Computed values

AlGaYAs3 (C2221, #20)
functional: DFT-LDA
volume: 25.3 Å³/atom

VHfS2Te2 (P-6m2, #187)
functional: r²SCAN+rVV10
volume: 24.0 Å³/atom

GeTe (I4/m, #87)
functional: r²SCAN+rVV10
volume: 34.3 Å³/atom
measured: GeTe (Fm-3m): volume 26.81 Å³/atom (diffraction)

ScInAlN3 (P-3m1)
functional: r²SCAN+SOC
volume: 10.7 Å³/atom

MnBaSO (P21/m, #11)
functional: PET-OMat-S (machine-learned potential)
volume: 21.5 Å³/atom

ordered Al0.25In0.25Ga0.5As0.75Sb0.25 (Amm2, #38), +4.5% (001) biaxial strain
functional: HISS+SOC
volume: 26.5 Å³/atom

Pt2Nb (Fd-3m, #227)
functional: SG4
volume: 16.2 Å³/atom
measured: Pt2Nb (Immm): volume 15.60 Å³/atom (diffraction)

AlBN2 (R3m, #160), under 5 GPa
functional: PET-MAD-S 1.6 (machine-learned potential)
volume: 8.0 Å³/atom

Ga2Al2N3As (P3m1)
functional: HSE
volume: 13.2 Å³/atom

Zn3BeTe4 (I-42m, #121), -1% (001) biaxial strain
functional: WC
volume: 26.0 Å³/atom

CrAl2ScN (P4/mmm)
functional: HSE
remark: doubtful: it relaxed to a cell whose proportions differ from the given one's by over 8%
volume: 14.6 Å³/atom

Co3PtRu2Ta2 (C2/m, #12)
functional: PET-OMat-S (machine-learned potential)
volume: 13.8 Å³/atom